- O₂V (space group I4₁/amd, #141): PBEsol V/N 10.6 Å³ per atom [experiment: O2V (P21/c): volume = 9.84 Å³/atom (diffraction)]
- olivine AsFeLiO₄ (space group Pnma, #62): MACE-MPA-0 (machine-learned potential) V/N 11.8 Å³ per atom
- B2 AlRu (space group Pm-3m, #221): PET-MAD-S 1.6 (machine-learned potential) V/N 13.2 Å³ per atom [experiment: volume = 13.39 Å³/atom (diffraction)]
- PPb (space group P4/mmm, #123): r2SCAN V/N 25.1 Å³ per atom
- MgAg2 (space group Cmcm): MACE-MPA-0 (machine-learned potential) V/N 18.4 Å³ per atom
- cubic O₂Zr: PBE V/N 11.1 Å³ per atom [experiment: volume = 10.99 Å³/atom (diffraction)]
- La2RuAlO6 (space group R-3), -1% uniaxial strain along [0001]: SevenNet-l3i5 (machine-learned potential) V/N 11.9 Å³ per atom
- Pt3Co2Al5 (space group C2/m): PBE V/N 13.6 Å³ per atom
- ordered AlSe₀.₅S₀.₅ (space group R3m, #160): r²SCAN+D3(BJ) V/N 23.2 Å³ per atom
- FH₂La (space group P6/mmm, #191), -2% strain applied along the [11-20] axis: PBEsol V/N 16.9 Å³ per atom
- As₃CuSn₄ (space group P-6m2, #187): PBEsol V/N 22.7 Å³ per atom
- Ga-II (space group I-43d, #220), +3% strain applied along the [110] axis: PBE V/N 19.1 Å³ per atom [experiment: unstrained Ga (Cmcm): volume = 18.63 Å³/atom (220 K, diffraction)]